Fe3Al2Si3 in P-1, No. 2 by DFT-PBE → formation energy -0.5 eV per atom
Be2SiC2 in P42/nmc by DFT-PBE → formation energy 0.0 eV per atom
LiAlO2 (lithium aluminium oxide) in Cmc2_1, No. 36, without spin polarization by r²SCAN+U → formation energy -3.0 eV per atom [experimental value: LiAlO2 (P41212): formation enthalpy = -1188 kJ/mol (298.15 K, isoperibol solution calorimetry)]
V2O5 (divanadium pentoxide) in I2_13, No. 199, without spin polarization by DFT-r2SCAN → formation energy -2.4 eV per atom [experimental value: V2O5 (Pmmn): formation enthalpy = -373 kcal/mol (298 K)]
NOBr (nitrosyl bromide) in Cm, No. 8 by HSE06+D3 → formation energy 0.2 eV per atom
AgI7Br2 in C2 by r²SCAN+rVV10 → formation energy -0.1 eV per atom
RbLuHf2O6 in Pmc2_1, No. 26 by DFT-r2SCAN → formation energy -3.5 eV per atom
CuFeVO5 in C2/c, No. 15 by r²SCAN+rVV10 → formation energy -1.8 eV per atom